Computed values

Crystal  Space group  System  Theory  Remark  Result  observed
Pb2TiSnO6  P4/mmm  at 15 GPa  PET-MAD-S 1.6 (machine-learned potential)  -  volume 12.0 Å³/atom  -
LuTaO4  P21, no. 4  -  GGA-PBEsol  -  Lu-site bond length averaged over the 7 nearest neighbours 2.249 Å  -
ZrGeSiN4  Cm  -  GGA-PBE  doubtful: the gap is so narrow that the bands may be inverted  harmonic average of the effective mass of holes over crystal directions 0.761 mₑ  -
Ga3N2As  Imm2, no. 44  -  SevenNet-0 (machine-learned potential)  -  volume 15.3 Å³/atom  -
Ca3BeF8  Cmmm, no. 65  -  PET-MAD-S 1.6 (machine-learned potential)  without LO-TO splitting  top zone-centre optical mode 456 cm^-1  -
SiGe  R-3m, no. 166  -  HSE06@PBE  -  calculated smallest valence-to-conduction band gap at the same k-point 1.403 eV  -
spinel Sn3N4  Fd-3m  at 3 GPa  DFT-LDA  -  average electron effective mass 0.13 mₑ  -
AuBiAsCl  R3m, no. 160  -  PBE+D3(BJ)  -  calculated band gap 0.63 eV  -
La2TiInO6  R-3, no. 148  -  DFT-LDA  -  calculated band gap 0.00 eV  -
NiCuIn  P63/mmc  -  GGA-PBEsol  -  density of states N(E) averaged over approximately EF ± 0.2 eV 0.486 states/eV per atom  -
CrHI  P63/mmc, no. 194  -  SevenNet-0 (machine-learned potential)  -  formation energy per atom -0.06 eV atom⁻¹  -
Sc2O3  R-3c  -  MS2  -  volume 11.8 Å³/atom  Sc2O3 (Ia-3): volume 11.96 Å³/atom (diffraction)
Ti3PdSi4  Pm  -1% biaxial strain in the (001) plane  r²SCAN  -  longest Pd–neighbour distance in the first coordination sphere 2.941 Å; strain perpendicular to the (001) plane 1.632 %  -
chalcopyrite AgInSe2  -  +2% biaxial (001) strain at constant perpendicular cell length  PET-OMat-S (machine-learned potential)  -  strain energy 6.486 meV/atom; average in-plane normal stress (+ tensile, − compressive) 1.715 GPa  -
Cd4SSe2Te  Pmm2, no. 25  +2% [010] uniaxial strain  optB88-vdW  -  volume 30.3 Å³/atom  -
PdCoNi6  P4/mmm, no. 123  -  GGA-PBE  -  density of states N(E) averaged over approximately EF ± 0.2 eV 1.408 states/eV per atom; spin polarization around the Fermi energy -74.39 %; max. atomic spin moment ms 1.877 μB  -
InSe  Pnnm, no. 58  -  GGA-PBEsol  without LO-TO splitting  top zone-centre optical mode 223 cm^-1  InSe (gamma (layered), R3m): highest zone-centre phonon 227 cm⁻¹ (Raman)
CuSbSe2  R-3m, no. 166  -  GGA-PBE  -  density of states N(E) averaged over approximately EF ± 0.2 eV 0.237 states/eV per atom; average Fermi velocity 6.288 10⁵ m/s  -
Nb3AsP2  Cm  -  DFT-LDA  doubtful: it includes the strain energy of another functional's geometry  formation energy per atom -0.99 eV atom⁻¹  -
TaNbCN  C2, no. 5  -  SevenNet-l3i5 (machine-learned potential)  -  formation energy per atom -0.61 eV atom⁻¹  -
Hf6BSnSi  P-6, no. 174  -  revPBE  -  volume 19.4 Å³/atom  -
Ca2HfZrO6  P4/mmm  -  GGA-PBEsol  -  average electron effective mass 0.50 mₑ  -
Ti4Co7Ge6  Im-3m  at 4.5 GPa  r²SCAN  -  calculated band gap 0.00 eV  -
MgZn2S3  P3m1, no. 156  +3% (0001) biaxial strain  DFT-LDA  -  unit-cell edge length a 3.914 Å; lattice constant c 9.180 Å; ρ 3.426 g cm⁻³; ⟨dNN⟩ 2.325 Å; smallest first-neighbour distance of zinc 2.296 Å; longest Zn–neighbour distance in the first coordination sphere 2.359 Å  -
Hf3ZrO8  P-4m2, no. 115  -1% (100) biaxial strain  PET-MAD-S 1.6 (machine-learned potential)  -  volume 11.0 Å³/atom  -
WMoSi4  C2/m  +1% biaxial strain in the (001) plane  GGA-PBEsol  -  unit-cell edge length a 8.529 Å; lattice constant b 3.227 Å; lattice constant c 6.373 Å; ρ 8.036 g cm⁻³; ⟨dNN⟩ 2.603 Å; smallest first-neighbour distance of tungsten 2.609 Å  -
Ge2N2O  Cmc21, no. 36  -0.5% (001) biaxial strain  PET-MAD-S 1.6 (machine-learned potential)  -  volume 13.6 Å³/atom  unstrained Ge2N2O (Cmc21): volume 13.68 Å³/atom (diffraction)
GeAsSe  -  sheet  r²SCAN  -  ionisation energy 5.93 eV  -
Bi2RuFeO6  R3, no. 146  +1% (0001) biaxial strain  PBE+U  -  magnetic moment per atom 0.60 μB per atom  -
CoPdNi  P3m1, no. 156  -  MACE-MPA-0 (machine-learned potential)  -  formation energy per atom 0.08 eV atom⁻¹  -
MgTl2N2  R-3m, no. 166  -  GGA-PBE  doubtful  density of states N(E) averaged over approximately EF ± 0.2 eV 0.033 states/eV per atom  -
In4Ga2P3As3  Cm, no. 8  -  r²SCAN  -  smallest first-neighbour distance of gallium 2.376 Å; longest Ga–neighbour distance in the first coordination sphere 2.482 Å  -